First-principles data

| Compound | Space group | Case | Method | Remark | Result | expt. |
|---|---|---|---|---|---|---|
| SiTeH2 | P4/mmm | - | PET-OMAD-S (machine-learned potential) | without LO-TO splitting | highest zone-center phonon 1438 cm⁻¹ | - |
| RbAu3S2 | C2/m | - | r2SCAN | - | lattice constant a 19.96 Å; lattice constant b 4.426 Å; lattice constant c 8.354 Å; density 7.292 g/cm³; mean distance to the nearest neighbour 2.487 Å; β of the conventional cell 113.9 ° | - |
| Heusler Co2VSi | - | - | PBE | - | density 7.171 g/cm³; mean distance to the nearest neighbour 2.456 Å; lattice constant a 5.671 Å; mean distance from the V site to its 8 nearest neighbours 2.456 Å | a = 5.657 Å (Heusler) |
| TiPt2NiSi4 | Pm | -1% [010] uniaxial strain | PBE | - | volume 14.7 Å³ per atom | - |
| SrSc2ZrO6 | Pmc2_1 | - | r2SCAN | - | electron effective mass 1.51 electron masses | - |
| MnMoN2 | P-6m2 | - | PW91 | not the ground state; doubtful: it includes the strain energy of another functional's geometry | formation energy -0.55 eV per atom | - |
| rocksalt LaS | Fm-3m | - | PBE+D3(BJ) | - | volume 24.6 Å³ per atom | volume 25.08 Å³/atom (diffraction) |
| SrZn2N2 | P-3m1 | - | PBE | - | lattice constant a 3.572 Å; lattice constant c 6.279 Å; density 5.897 g/cm³; mean distance to the nearest neighbour 2.257 Å | - |
| YTeI | - | 2D sheet, keeping the BiTeI lattice | PW91 | - | electron effective mass 0.75 electron masses | - |
| rock-salt LaP | Fm-3m | - | PBEsol | - | longitudinal speed of sound in a polycrystal 5.217 km/s; transverse speed of sound in a polycrystal 3.015 km/s; elastic Debye temperature 331.9 K | - |
| YSc3Al4N8 | R-3m | - | PET-MAD-S 1.6+D3(BJ) (machine-learned potential) | - | lowest optical phonon at the zone centre (negative if imaginary) 165.3 cm⁻¹ | - |
| GeZrO4 | P-4m2 | - | PBE | - | formation energy -2.29 eV per atom | - |